Computed values

zinc-blende SiGe, +3.6% biaxial strain in the (110) plane, other dimensions held
functional: GW (G₀W₀@PBEsol)
computed energy gap: 0.83 eV
experiment: Si0.5Ge0.5 (alloy, amorphous): optical gap 1.43 eV (film, hydrogenated a-Si,Ge:H, about 50 at.% Ge, magnetron sputtered, Tauc plot)

ZrSiO4 [Cmmm]
functional: PW91
computed direct band gap: 1.475 eV

NiCo2RuSi8 [P2/m], -2.4% biaxial strain in the (100) plane
functional: WC
DOS within ~0.4 eV of E_F: 0.357 states/eV per atom

Sc6SSe4Te4, free-standing 2D crystal
functional: LAK
remark: doubtful
ionization potential: 5.76 eV

Ni2FeMn [P4/mmm], -2% biaxial strain in the (001) plane
functional: GGA-PBEsol
atomic volume: 10.6 Å³ per atom

RbK5S6 [Amm2], -4.5% biaxial strain in the (100) plane
functional: GGA-PBE
a: 6.258 Å
cell length b: 14.31 Å
lattice constant c: 8.221 Å
density ρ: 2.135 g/cc
average distance from each atom to its closest neighbor: 2.648 Å
minimum first-shell coordination distance d_min of K: 3.084 Å

NiPtSi2 [Pmc21], -1% uniaxial strain along [010]
functional: MACE-MPA-0 (machine-learned potential)
atomic volume: 13.7 Å³ per atom

PdTi2ZrSi4 [Pm], -3% uniaxial strain along [010]
functional: GGA-PBEsol
a: 4.978 Å
cell length b: 3.560 Å
lattice constant c: 6.936 Å
density ρ: 5.482 g/cc
average distance from each atom to its closest neighbor: 2.459 Å
minimum first-shell coordination distance d_min of Ti: 2.519 Å

NbHf3O8 [Amm2]
functional: GGA-PBEsol
remark: doubtful
DOS within ~0.4 eV of E_F: 0.301 states/eV per atom

NbTiO4 [I-4m2], +2.4% biaxial strain in the (001) plane, other dimensions held
functional: rSCAN
magnetic moment per atom: 0.12 μ_B/atom

ZnSiO3 [C2/m]
functional: GGA-PBEsol
E_f: -2.18 eV atom⁻¹
experiment: ZnSiO3 (phase not stated): formation enthalpy -306.95 kcal/mol (298 K)

Sn2WFe [P21], +1.6% biaxial strain in the (010) plane
functional: GGA-PBE
magnetic moment per atom: 0.53 μ_B/atom

Pb2CdBa [Amm2]
functional: LDA
remark: doubtful: it includes the strain energy of another functional's geometry
E_f: -0.21 eV atom⁻¹

Al3Ga2ScN6 [C2/m]
functional: GGA-PBEsol
remark: doubtful
electron effective mass m*: 0.63 m₀

HfZr3O8 [C222]
functional: GGA-PBEsol
E_f: -3.55 eV atom⁻¹

YCsO2 [P63/mmc], at 6 GPa
functional: GGA-PBEsol
computed energy gap: 2.80 eV

SrRuO3 [Pnma]
functional: SevenNet-l3i5 (machine-learned potential)
atomic volume: 12.6 Å³ per atom
experiment: volume 12.08 Å³/atom (diffraction)

Cd2SeTe [R3m], +2% biaxial strain in the (0001) plane, other dimensions held
functional: r²SCAN+rVV10
E_strained − E_unstrained: 8.098 meV per atom
mean in-plane normal stress in the tension-positive convention: 1.979 GPa

AlInN2 [P3m1], +1.5% uniaxial strain along [0001], other dimensions held
functional: GGA-PBEsol
average distance from each atom to its closest neighbor: 1.964 Å
minimum first-shell coordination distance d_min of In: 2.102 Å
maximum first-shell bond length around indium: 2.193 Å

SnSiO4 [P63mc]
functional: MS2
remark: doubtful: it includes the strain energy of another functional's geometry
E_f: -2.12 eV atom⁻¹

Pb2LiO6I [Fm-3m]
functional: HSE06@PBE
computed direct band gap: 3.993 eV

AlScO3 [R3c]
functional: GGA-PBE
E_f: -3.23 eV atom⁻¹

Bi2SnSe2S [Imm2], +1% uniaxial strain along [010]
functional: PET-OMat-S (machine-learned potential)
atomic volume: 27.4 Å³ per atom

NiCo3Si8 [C2/m], -3.6% uniaxial strain along [001], other dimensions held
functional: GFN1-xTB (tight binding)
E_strained − E_unstrained: 12.63 meV per atom
uniaxial stress (+ tensile, − compressive): -8.777 GPa

MgCaNH [I41md], +0.75% biaxial strain in the (100) plane
functional: PET-OMAD-S+D3(BJ) (machine-learned potential)
atomic volume: 12.7 Å³ per atom

GeSiC2 [P-4m2]
functional: PBE+D3
computed energy gap: 1.49 eV

BaTi2HfO6 [P4/mmm], at 4 GPa
functional: r²SCAN
atomic volume: 11.6 Å³ per atom

wurtzite SiC, at 12 GPa, started as wurtzite
functional: GGA-PBEsol
remark: without LO-TO splitting
highest optical phonon frequency at Γ: 877 cm⁻¹
experiment: SiC (3-layer polytype, F-43m) at ambient pressure: highest zone-centre phonon 795 cm⁻¹ (Raman)

LaBaSi4 [P2/m]
functional: WC
E_f: -0.55 eV atom⁻¹

Ti3Mo2N5 [R-3m]
functional: PET-OMat-S (machine-learned potential)
remark: without LO-TO splitting
highest optical phonon frequency at Γ: 551 cm⁻¹

2H-AlCuO2, -1.2% biaxial strain in the (0001) plane
functional: PBE0
computed energy gap: 4.30 eV

WSnYbO6 [P4mm], at 3 GPa
functional: LDA
atomic volume: 12.9 Å³ per atom